Simulation summary

With LDA, we obtain for L10 NiFe (strained +2.4% in shear between [001] and [100]) a N(E) within ~0.2 eV of EF of 0.746 states/eV per atom, a Fermi velocity averaged over the Fermi surface of 3.882 10⁵ m/s, a degree of spin polarisation around EF of -4.01 %, a highest spin moment of any atom of 2.305 μ_B, a strain energy per atom of 3.008 meV atom⁻¹ and a shear stress component of 3.890 GPa. As measured, unstrained NiFe (alloy, Fm-3m) has an ordered moment of 2.6 μB (for Fe, neutron diffuse scattering).

Calculations on C₃IN in P2₁/m, No. 11 with LDA+SOC yield a cell volume per atom of 19.0 Å3/atom.

Calculations on Ga₃AlAsSb₃ in P3m1, No. 156 with PET-OMAD-S (machine-learned potential) yield an elastic stiffness c44 of 24.45 GPa, a ν_VRH of 0.269, a Vickers hardness predicted by an empirical model of 4.291 GPa, a polycrystalline longitudinal sound velocity of 4.173 km/s, a polycrystalline transverse sound velocity of 2.346 km/s and a Debye temperature ΘD from the average sound velocity of 258.5 K.

With PBEsol+DMFT, we obtain for RuPd in R-3m, No. 166 a calculated energy gap of 0.00 eV.

Calculations on Ca2PdO4 in Cmmm with SCAN+rVV10 yield a cell volume per atom of 14.2 Å3/atom.

With PBEsol, we obtain for Ti₃Ru₂Cu in P4/mmm, No. 123 a product of resistivity and electron mean free path in the ab plane of 10.49 10⁻¹⁶ Ω m², a ρλ along the c-axis of 17.53 10⁻¹⁶ Ω m², a ν_VRH of 0.313, a polycrystalline longitudinal sound velocity of 6.187 km/s, a polycrystalline transverse sound velocity of 3.227 km/s and a Debye temperature ΘD from the average sound velocity of 445.1 K.

With HSE06, we obtain for ZnPbSn₂P₃Sb in P1, No. 1 ((100) in-plane biaxial strain of +0.5%) a calculated energy gap of 0.45 eV.

Calculations on YZrInGa in F-43m, No. 216 with rev-vdW-DF2 yield a N(E) within ~0.2 eV of EF of 1.192 states/eV per atom and a Fermi velocity averaged over the Fermi surface of 2.967 10⁵ m/s.

With PBEsol, we obtain for Ba2ScZrO6 in Fm-3m an E_form of -3.17 eV/atom.

With r2SCAN+SOC, we obtain for PtTe in R-3m, No. 166 a N(E) within ~0.2 eV of EF of 0.445 states/eV per atom and a Fermi velocity averaged over the Fermi surface of 7.807 10⁵ m/s.

With HSE06, we obtain for InGaBi2 in Pmm2 a calculated energy gap of 0.00 eV.

Calculations on Ga₄AlP₄Sb in Imm2, No. 44 ((001) in-plane biaxial strain of -1%) with GFN1-xTB (tight binding) yield a lowest zone-center optical phonon frequency (negative if imaginary) of 35.28 cm-1.

Calculations on PbHfO₃ in R3c, No. 161 with HSE06 yield a calculated energy gap of 4.11 eV. Experiment gives PbHfO3 (perovskite, Pbam) a band gap of 3.4 eV (optical measurement).

Calculations on In2B5N4As3 in Cm with r2SCAN+SOC (remark: doubtful: it includes the strain energy of another functional's geometry) yield an E_form of -0.08 eV/atom.

With vdW-DF3-opt1, we obtain for Ba₂Cu₂In in Immm, No. 71 a N(E) within ~0.2 eV of EF of 0.663 states/eV per atom.

Calculations on Sc₂Cl₂I₃Br in P1, No. 1 with rVV10 yield a lowest zone-center optical phonon frequency (negative if imaginary) of 44.21 cm-1.

Calculations on NaLi₂BiCl₆ in R3, No. 146 (same cell size and shape as NaLi₂BiBr₆) with PBEsol (remark: without LO-TO splitting) yield an ω_max(Γ) of 324 cm-1.

With r2SCAN, we obtain for PbAg₂Se₂ in P-3m1, No. 164 a bulk modulus B of 57 GPa.

Calculations on PdAuIn2 in P-3m1 (+1.5% biaxial strain in the (0001) plane) with LDA+SOC yield a N(E) within ~0.2 eV of EF of 0.415 states/eV per atom and a Fermi velocity averaged over the Fermi surface of 9.072 10⁵ m/s.

Calculations on Hf3V3C2N4 in P3m1 with HSE06 yield a calculated energy gap of 0.00 eV.

Calculations on Pb2SnSe2Te in P-3m1 (+3% biaxial strain in the (10-10) plane) with PBEsol yield a strain energy per atom of 12.62 meV atom⁻¹ and an average in-plane stress (tensile positive) of 2.237 GPa.

With TASK, we obtain for LiLaYC₃O₉F in P3m1, No. 156 (remark: doubtful) a harmonic average of the effective mass of holes over crystal directions of 1.884 m0.

With LDA, we obtain for ordered Ge₀.₆₂₅Si₀.₃₇₅ in Pm, No. 6 ((001) in-plane biaxial strain of +3.6%) a calculated energy gap of 0.00 eV.

Calculations on Cs₂TiSe₃ in Cmcm, No. 63 (same cell size and shape as Cs₂ZrSe₃) with HSE06 yield a calculated energy gap of 2.15 eV.